crystal; symmetry; system; method; V/N [Å³ per atom]; expt.
Cu2Ni6PdSn3; P-3m1, #164; at 1.5 GPa; DFT-PBEsol; 13.0; -
CaPb2; P63/mmc; -; PET-OMat-S (machine-learned potential); 32.8; -
NbO5Ta; Pmc21, #26; -0.75% biaxial strain in the (001) plane; PET-OMAD-S (machine-learned potential); 17.2; -
AgAlCoTi; P4mm, #99; -3.6% biaxial strain in the (001) plane; WC; 13.9; -
Co4Hf3Ni2Si6; F222, #22; +0.5% biaxial strain in the (001) plane; SevenNet-0 (machine-learned potential); 13.5; -
InGa2SbN4; P-42m; -; SevenNet-l3i5 (machine-learned potential); 14.2; -
3R-AlCuO2; -; -; PET-OMAD-S (machine-learned potential); 9.9; volume = 10.04 Å³/atom (diffraction)
AlGaN3Y; Cm, #8; Cm order with 29% unlike pairs; DFT-PBE; 13.1; -